- Li3Mg2MoO6 (C2/m): r²SCAN+U atomic volume 9.3 Å³/atom
- (H3O)2SO4·6H2O (Cc): r²SCAN+rVV10 atomic volume 8.9 Å³/atom [experiment: volume = 9.64 Å³/atom (diffraction)]
- In2CrF6 (P-1): r²SCAN+U atomic volume 15.2 Å³/atom
- Ti6CuAl (P-6m2): r2SCAN atomic volume 16.2 Å³/atom
- BaMg4AgZn2 (R-3m): r2SCAN atomic volume 24.3 Å³/atom
- EuCuO2 (R-3m): r²SCAN+U atomic volume 16.3 Å³/atom [experiment: volume = 16.23 Å³/atom (diffraction)]
- La2CS (R-3m): r2SCAN atomic volume 23.6 Å³/atom
- NaMgInCl6 (P-31c): r²SCAN+rVV10 atomic volume 24.0 Å³/atom